Computed values

We ran revPBE on CoNiSi4 in P4/mmm (-3.6% biaxial strain in the (001) plane) and found that its cell volume per atom is 12.8 Å3/atom. We ran PET-OMat-S+D3(BJ) (machine-learned potential) on the mercury zinc telluride Hg2ZnTe3 in I-4m2, tetragonal and found that its cell volume per atom is 32.7 Å3/atom. When Pt2GeSi in Pm is calculated with PET-OMat-S (machine-learned potential), the cell volume per atom is 15.8 Å3/atom. When β-Si3N4 in P63/m (-2% uniaxial strain along [1-100]) is calculated with GGA-PBE, the cell volume per atom is 10.5 Å3/atom. Measurements on unstrained Si3N4 (P63/m) find a volume of 10.39 Å³/atom (200 K, diffraction). When intermetallic Ru3CoNi4 in P2/m, monoclinic is calculated with GGA-PBEsol, the cell volume per atom is 11.6 Å3/atom. We ran SCAN on the yttrium scandium aluminum nitride Y2Sc5AlN8 in C222, orthorhombic and found that its cell volume per atom is 11.9 Å3/atom. When bcc silver is calculated with DFT-LDA, the cell volume per atom is 16.1 Å3/atom. Experimentally, Ag (Fm-3m) has a volume of 17.06 Å³/atom (diffraction). When W2AgPt in Pmm2 is calculated with PET-OMat-S (machine-learned potential), the cell volume per atom is 16.0 Å3/atom. We ran PET-OMat-S (machine-learned potential) on the tungsten molybdenum nitride W4Mo3N7 in P-6m2, hexagonal (P-6m2 ordering, 7% unlike pairs) and found that its cell volume per atom is 10.3 Å3/atom. We ran GGA-PBEsol on intermetallic CdAl4 in R-3m, rhombohedral (+2% uniaxial deformation along [11-20]) and found that its cell volume per atom is 17.4 Å3/atom. We ran GGA-PBEsol on the barium titanium tin oxide Ba2TiSnO6 in P4/mmm, tetragonal (under biaxial strain of +2.4% in the (001) plane) and found that its cell volume per atom is 13.8 Å3/atom. When intermetallic Cr2CoGa in Fm-3m, cubic (at 3 GPa) is calculated with GGA-PBE, the cell volume per atom is 12.7 Å3/atom. We ran GGA-PBEsol on the tantalum niobium nitride TaNb5N6 in C2/m, monoclinic (under biaxial strain of +2% in the (001) plane) and found that its cell volume per atom is 10.8 Å3/atom. When intermetallic MnFe2CoPt2 in P2/m, monoclinic is calculated with PET-OMat-S (machine-learned potential), the cell volume per atom is 13.5 Å3/atom. When Ga2AsBi in P3m1, trigonal is calculated with SevenNet-0 (machine-learned potential), the cell volume per atom is 28.2 Å3/atom. We ran PET-OMat-S (machine-learned potential) on the calcium cerium cobalt oxide CaCeCo2O6 in R32, rhombohedral (at 2 GPa) and found that its cell volume per atom is 10.4 Å3/atom.